MACE-MPA-0 (machine-learned potential) predicts that In3PbAl8 (P-3m1) (remark: doubtful: it relaxed to a cell whose proportions differ from the given one's by over 8%) has an elastic Debye temperature θD of 171.1 K.
PBE+D3(BJ) gives BiVC2 (P63mc) a V/N of 16.5 A^3/atom.
PBE+D3(BJ) predicts that a sheet of InSbSe3 (R3m) (2 layers) has a mean NN distance of 2.766 Å, a distance between the outermost atomic planes of 15.85 Å and a mean interlayer d-spacing of 9.276 Å.
DFT (PBE) predicts that a silicon-on-arsenic substitution in Rb3As (rubidium arsenide) (P63/mmc) (substitution level 1/6) has a substitution energy E_sub of 2.47 eV.
In the lab, MgO (Fm-3m) shows a mean surface energy of 1 J/m² (298 K). PET-OMAD-S (machine-learned potential) predicts that the (10-10) surface of h-MgO (P63/mmc) (18.1 Å film) has a surface energy of 1.16 J/m^2.
HSE06@PBE gives the (110) surface plane of HfNF (F-43m) (9.1 Å slab) an electron affinity χ of 1.50 eV.
DFT (PBE) predicts that a neutral vacancy on the sulfur sublattice in Bi2O2S (bismuth oxysulfide) (Fmmm) (25-atom supercell, elemental reference states) has a defect formation enthalpy ΔHf of 2.98 eV.
DFT (PBEsol) gives the (010) surface plane of ScAlN2 (C2/m) (4.5 Å slab) a surface energy of 3.16 J/m^2.
As measured, LiNbO3 (R3c) has an electron affinity of 1.5 eV. HSE06@PBE gives the (11-20) surface plane of ferroelectric lithium niobate (R3c) (10.4 Å slab) an electron affinity χ of 2.84 eV.
WC predicts that HfTi3Si3Ge (Pm) has a calculated bandgap of 0.00 eV.
PET-OMat-S (machine-learned potential) predicts that Ca2VTaO6 (P4/mmm) has a C44 of 66.70 GPa and a Γ-point frequency of the computational cell's topmost phonon branch of 842.2 1/cm.
Experimentally, Si0.2Ge0.8 (hexagonal (lonsdaleite, 2H) random alloy, P63/mmc) has a band gap of 0.57 eV (nanostructure, 4 K, photoluminescence). HSE06@PBE gives the (100) surface plane of Ge4Si (C2/m) (slab thickness 11.5 Å, H-passivated) a calculated direct gap Eg,dir of 1.773 eV.
DFT-LDA predicts that the (11-20) surface of wurtzite MgTe (P63mc) (4.6 Å film) has an E_vac − E_VBM of 6.21 eV.
hybrid DFT (HSE06) gives Sn2GeSeTe2 (P3m1) a calculated bandgap of 0.60 eV.
DFT (r2SCAN) predicts that Ge substituting for Ga (site 2 of 5) in InGa5As6 (P3m1) (1 in 20) (remark: doubtful) has a substitution energy E_sub of 1.46 eV.
In the lab, GaAs (F-43m) shows an electron affinity of 4.07 eV (single crystal, (110) face, photoelectric threshold minus gap). WC gives the (110) surface plane of SC16 gallium arsenide (Pa-3) (4.9 Å slab) (remark: doubtful: the cells may differ in a second way, such as a distortion that only some of them made, so their differences needn't come from the stated change) an electron affinity χ of 4.20 eV.
MS2 gives Sb substituting for Si in YNi2Si2 (I4/mmm) (1 in 10) (remark: doubtful: it includes the strain energy of another functional's geometry) a substitution energy E_sub of 0.39 eV.
DFT-LDA gives the (100) surface of NaAg2SbS4 (I-42m) (15.2 Å film) an electron affinity χ of 4.76 eV.
SCAN predicts that an oxygen-on-carbon substitution in TaWC (P3m1) (substitution level 1/9) (remark: doubtful: it includes the strain energy of another functional's geometry) has a substitution energy E_sub of -0.20 eV.
revTPSS gives the (100) surface plane of In3NPAs (Imm2) (4.0 Å slab) (remark: doubtful: it includes the strain energy of another functional's geometry) a surface energy of 0.47 J/m^2.
DFT (PBEsol) predicts that the (001) surface plane of B20 manganese monosilicide (4.5 Å slab) has a work function Φ of 4.49 eV.
DFT (PBE) gives a neutral Nb-on-Ti antisite in TiNbCo4 (F-43m) (24-atom cell) (remark: doubtful) a net spin magnetic moment per cell of 5.567 Bohr magnetons.
vdW-DF-cx gives an indium-on-silicon substitution in SnSiO4 (Cmmm) (substitution level 1/4) (remark: doubtful: it includes the strain energy of another functional's geometry) a substitution energy E_sub of 4.49 eV.
SCAN predicts that the neutral carbon self-interstitial in WC-type molybdenum monocarbide (C-rich environment, 36 atoms per supercell) (remark: doubtful: it includes the strain energy of another functional's geometry) has a defect formation enthalpy ΔHf of 3.72 eV.